First-principles data

1. CdCN₂ (C2/m): evGW@r2SCAN calculated band gap 4.23 eV
2. K₂GaF₅ (P4/mmm): r2SCAN+SOC calculated band gap 6.70 eV
3. K2HfWO6 (Fm-3m): HSE06 calculated band gap 3.46 eV
4. Ag₂ZnSnS₂Te₂ (Fmm2): HSE06 calculated band gap 0.23 eV
5. AlSb (F4̄3m): rSCAN calculated band gap 1.49 eV [expt.: band gap 1.58 eV (sphalerite, 300 K, indirect)]
6. GaSb (Pa-3): optB88-vdW calculated band gap 0.00 eV [expt.: GaSb (F-43m): band gap 0.8 eV (80 K, optical absorption edge)]
7. cubic Hf₃N₄: GW (G0W0@r2SCAN) calculated band gap 1.63 eV [expt.: band gap 1.8 eV (at an unstated temperature, by x-ray absorption and emission)]
8. K₂PbF₆ (P3̄m1): vdW-DF-C09 calculated band gap 2.81 eV